When GaAgCl5 [I-4] is calculated with r²SCAN+rVV10, for the best-conducting or the mean polarisation, the energy of the lowest plasmon for the best-conducting or the mean polarisation is 2.18 eV.
We ran r²SCAN with spin-orbit coupling on NbTl3Te4 [I-43m] and found that its share of the conduction edge's spins on one axis in r2SCAN is 100 % and its valley splitting of the valence edge in r2SCAN is 0.000 meV.
We ran r2SCAN on Ti2O3 [Pbcn] and found that its volume is 10 Å³ per atom. In experiments on Ti2O3 (R-3c), the volume is 10.44 Å³/atom (diffraction).
When C54 NbSi2 is calculated with r²SCAN+rVV10, the energy of formation is -0.5 eV per atom. In experiments on NbSi2 (P6222), the formation enthalpy is -134.2 kJ/mol.
When AlLiH4 [I41/a] is calculated with r²SCAN+rVV10, the energy of formation is -0.2 eV per atom. In experiments on AlLiH4 (P21/c), the formation enthalpy is -116.3 kJ/mol (298.15 K).
We ran r²SCAN+U on UNi4O5 [I4/m] (remark: the magnetic order is undecided) and found that its net moment is 0.2 μB per atom.
We ran r²SCAN+rVV10 on YSI [Pmmn] and found that its volume is 34 Å³ per atom.
We ran r²SCAN+rVV10 on Hf2Cl7 [C2] and found that its net moment is 0.0 μB per atom.
We ran r²SCAN+rVV10 on Cs2S2 [Immm] and found that its net moment is 0.0 μB per atom.
We ran r²SCAN+rVV10 on TaO4Cl [C2/m] and found that its energy of formation is -1.6 eV per atom.
When Pd5MgAs [P4/mmm] is calculated with r2SCAN, the energy of formation is -0.5 eV per atom.
When Zr3C2 [Fddd] is calculated with PBEsol, quasi-harmonic to first order, the mean linear thermal expansion at 300 K by PBEsol is 4.9 10⁻⁶/K, the mean linear thermal expansion from 300 to 1000 K by PBEsol is 5.9 10⁻⁶/K, the mean Grüneisen parameter at 300 K by PBEsol is 1.11 and the thermal pressure coefficient at 300 K by PBEsol is 2.40 MPa/K.
When ordered GeTe0.5Se0.5 [R-3m] (gap: G0W0, wavelength: 1064, thickness: 500) is calculated with an independent-particle absorption spectrum (r²SCAN, shifted to G0W0's gap), the calculated height of the onset of absorption above the band gap is 0.44 eV, the absorption coefficient at 1064 nm is 10.78 per μm, the refractive index at 1064 nm is 4.96 and the birefringence at 1064 nm is 1.527.
We ran r2SCAN on B2 InLa and found that its energy of formation is -0.6 eV per atom.
We ran LDA against the same structure on LiBF4 [I41/amd] (compare: structure) and found that its energy in LDA above the lower structure in its try's report is 34 meV per atom.
We ran r2SCAN on Ba3Zn2As2O2 [R-3m] and found that its calculated Kane energy of the transition across the least direct gap is 0.00 eV and its calculated height of the onset of absorption above the band gap is 0.98 eV.
We ran r²SCAN+rVV10 on SnBa2 [Pnma] and found that its hole mass in the heaviest direction is 1.32 mₑ, its holes' distance to the next band at their edge is 0.23 eV, its electrons' least distance to the next band, among the states near their edge is 0.50 eV, its holes' least distance to the next band, among the states near their edge is 0.06 eV, its mean mass of the heavier carrier is 0.39 mₑ and its contrast between the electrons' and the holes' directions is 3.2.
We ran r2SCAN on ZrSc2S4 [P4/mmm] and found that its volume is 20 Å³ per atom.
When Sr2LuTaO6 [P21/c] is calculated with r²SCAN, of the electrons alone, at long wavelengths, the refractive index is 2.029 and the birefringence is 0.009.
When Tc4AcSi2 [Cmmm] is calculated with r2SCAN, the volume is 18 Å³ per atom.
When Rb2N3Cl [I4/mmm] is calculated with r2SCAN, the highest vibration at Γ, without the longitudinal shift is 2127 cm⁻¹, the strongest Raman line between 120 and 400 cm⁻¹ is 178 cm⁻¹, the scattering efficiency of the strongest Raman line between 120 and 400 cm⁻¹ is 349.3 10⁻⁹ per cm and steradian, the scattering efficiency of all the Raman lines between 120 and 400 cm⁻¹, longitudinal ones aside is 349.3 10⁻⁹ per cm and steradian and the share of the strongest Raman line between 120 and 400 cm⁻¹ in the spectrum's area is 66 %.
When SnWO4 [P21/c] is calculated with r²SCAN+rVV10, the volume is 16 Å³ per atom. In experiments on SnWO4 (Pnna), the volume is 13.65 Å³/atom (diffraction).
When NiVSb [P63/mmc] is calculated with r2SCAN, the width of the hyperbolic range of photon energy is 0.00 eV, the chroma C* is 3, the lightness L* is 76, the redness a* is 0.00, the yellowness b* is 3 and the least plasma energy over polarisations is 2.44 eV.
We ran r²SCAN+D4 on ZrTe [P-6m2] and found that its width of the hyperbolic range of photon energy is 0.00 eV, its chroma C* is 2, its lightness L* is 71, its redness a* is -1, its yellowness b* is 2 and its plasmonic quality −ε1/ε2 at 633 nm is 0.00.